Computed values

When Ruddlesden–Popper NaLaTiO4 is calculated with evGW0@r2SCAN, the computed smallest valence-to-conduction band gap at the same k-point is 5.355 eV.
When NbVO5 (Pmn2_1) (+2.4% biaxial strain in the (001) plane, other dimensions held) is calculated with r2SCAN+rVV10, the computed smallest valence-to-conduction band gap at the same k-point is 2.346 eV.
We ran TM on ordered Sc0.5Ga0.25Al0.25N (P2/m) (+2% uniaxial strain along [100], other dimensions held) and found that its computed smallest valence-to-conduction band gap at the same k-point is 1.210 eV.
When ordered GaP0.75As0.25 (P-43m) is calculated with SOGGA11, the computed smallest valence-to-conduction band gap at the same k-point is 0.748 eV.
We ran r2SCAN meta-GGA on ordered In0.25Ga0.75N (R3m) and found that its computed smallest valence-to-conduction band gap at the same k-point is 0.940 eV. Experiment gives In0.25Ga0.75N (alloy, wurtzite, P63mc) a band gap of 2.71 eV (film, spectroscopic ellipsometry).
We ran DFT (PBEsol) on SnHgS2 (P3m1) and found that its computed smallest valence-to-conduction band gap at the same k-point is 0.961 eV.
When SbP3 (R3) is calculated with GW (G0W0@PBEsol), the computed smallest valence-to-conduction band gap at the same k-point is 1.278 eV.
When MgAg2PbSe4 (I-42m) is calculated with HSE06 hybrid DFT (remark: doubtful), the computed smallest valence-to-conduction band gap at the same k-point is 0.279 eV.
We ran HISS on ordered In0.8Ga0.2As (Imm2) and found that its computed smallest valence-to-conduction band gap at the same k-point is 0.795 eV. When In0.8Ga0.2As (alloy, zinc blende, F-43m) is measured, the band gap is 0.55 eV (film, 77 K, photoluminescence).
When MgY2F8 (C2/m) (+1.5% uniaxial strain along [010]) is calculated with HSE06 hybrid DFT, the computed smallest valence-to-conduction band gap at the same k-point is 9.541 eV.
When ordered GaP0.25As0.5Sb0.25 (I-4) (-3% uniaxial strain along [110]) is calculated with r2SCAN meta-GGA, the computed smallest valence-to-conduction band gap at the same k-point is 0.712 eV.
We ran MS-B86bl on InAl2P3 (I-4m2) (+1% biaxial strain in the (001) plane) and found that its computed smallest valence-to-conduction band gap at the same k-point is 2.093 eV.
When InGa4PAs4 (R3m) is calculated with DFT (PBEsol) (remark: doubtful: the gap is so narrow that the bands may be crossed or inverted), the computed smallest valence-to-conduction band gap at the same k-point is 0.056 eV.
When GaB3N3P (R3m) is calculated with HSE12s, the computed smallest valence-to-conduction band gap at the same k-point is 2.213 eV and the hole effective mass (harmonic mean over directions) is 0.341 m_0.
We ran DD-r2SCANH on Ag2PtF6 (R-3) (+0.75% shear strain between [1-100] and [0001]) and found that its computed smallest valence-to-conduction band gap at the same k-point is 6.232 eV.
We ran DD-r2SCANH+SOC on LiYCl4 (C2/m) (+2% uniaxial strain along [010]) and found that its computed smallest valence-to-conduction band gap at the same k-point is 7.340 eV.